## Cr3Pd2 (space group I4/mmm)
MACE-MPA-0 (machine-learned potential) results
remark: doubtful: it relaxed to a cell whose proportions differ from the given one's by over 8%
volume: 13.7 A^3/atom

## HfZr5Si3 (space group Amm2)
DFT (r2SCAN) results
volume: 19.7 A^3/atom

## Ag8Al intermetallic (space group I4/mmm)
DFT (r2SCAN) results
volume: 17.0 A^3/atom

## BaRhO6I (space group P312)
DFT (r2SCAN) results
volume: 15.3 A^3/atom

## WCoGe (tungsten cobalt germanide) (space group Pnma)
hybrid DFT (HSE06) results
volume: 13.1 A^3/atom

## CoAs2O6 (space group P-31m)
SevenNet-l3i5 (machine-learned potential) results
remark: not the ground state
volume: 10.3 A^3/atom

## Y2Lu2S3O4 (space group Amm2)
DFT (r2SCAN) results
volume: 16.4 A^3/atom

## Mo2Co3RhCu2 (space group C222)
DFT (r2SCAN) results
volume: 12.2 A^3/atom

## BeCd3Te3Se (space group R3m)
hybrid DFT (HSE06) results
volume: 30.0 A^3/atom

## Nb3WNi4Ge4 (niobium tungsten nickel germanide) (space group Pm)
DFT-PBEsol results
volume: 13.7 A^3/atom

## KNi2TeSe (space group Cmcm)
HISS results
volume: 21.9 A^3/atom

## Tl2TaNbO2Br8 (space group P1)
rev-vdW-DF2 results
volume: 27.1 A^3/atom

## HfZrMn3Ge4 (hafnium zirconium manganese germanide) (space group Fmm2)
DFT-PBEsol results
volume: 14.9 A^3/atom

## Rb2IBrF2 (space group Cmcm)
DFT (r2SCAN) results
volume: 28.4 A^3/atom

## Mg5Ag6Cd intermetallic (space group C2/m)
DFT (r2SCAN) results
volume: 18.1 A^3/atom

## ordered Al0.5Ga0.5SF (space group Pm)
PET-MAD-S 1.6+D3(BJ) (machine-learned potential) results
volume: 18.9 A^3/atom

## Rb2NbCl6 (space group Fm-3m)
PET-OMAD-S (machine-learned potential) results
volume: 27.4 A^3/atom

## Zn4AsP7 (space group P1)
DFT (r2SCAN) results
volume: 20.0 A^3/atom

## Nb2Pt (space group C2/m)
optPBE-vdW results
volume: 17.2 A^3/atom

## Ba5CaAs6 (space group Amm2)
DFT (r2SCAN) results
volume: 34.6 A^3/atom

## Ti2MnFe (space group P4/mmm)
SevenNet-0 (machine-learned potential) results
volume: 12.9 A^3/atom

## LaNiCu2 intermetallic (space group R3m)
DFT-PBEsol results
volume: 17.4 A^3/atom

## Co8Pt3 intermetallic (space group C2/m)
PET-OMat-S (machine-learned potential) results
volume: 12.3 A^3/atom

## CrTiSiN (space group R3m)
DFT-PBEsol results
volume: 11.3 A^3/atom

## BaSr3O8 (space group Fmmm)
DFT (r2SCAN) results
volume: 15.9 A^3/atom

## Sr2TiSnO6 (strontium titanium tin oxide) (space group Fm-3m)
DFT-PBEsol results
volume: 12.6 A^3/atom

## SiS2 (space group C2/c)
PBEsol+D3 results
volume: 23.0 A^3/atom
measured: SiS2 (I-42d): volume 21.34 Å³/atom (diffraction)

## ZrNiSi2 (zirconium nickel silicide) (space group Cmcm)
DFT (r2SCAN) results
volume: 14.5 A^3/atom

## HfV2B6 (hafnium vanadium boride) (space group P6/mmm)
SevenNet-l3i5 (machine-learned potential) results
volume: 8.6 A^3/atom

## monoclinic V6C5 (space group C2/m)
PET-MAD-S 1.6 (machine-learned potential) results
volume: 9.8 A^3/atom
measured: V6C5 (P3112): volume 9.79 Å³/atom (diffraction)

## MgCu2SiS2TeSe (space group Cm)
optPBE-vdW results
volume: 22.3 A^3/atom

## Al2MoO6 (aluminum molybdenum oxide) (space group P42/mnm)
hybrid DFT (HSE06) results
volume: 9.5 A^3/atom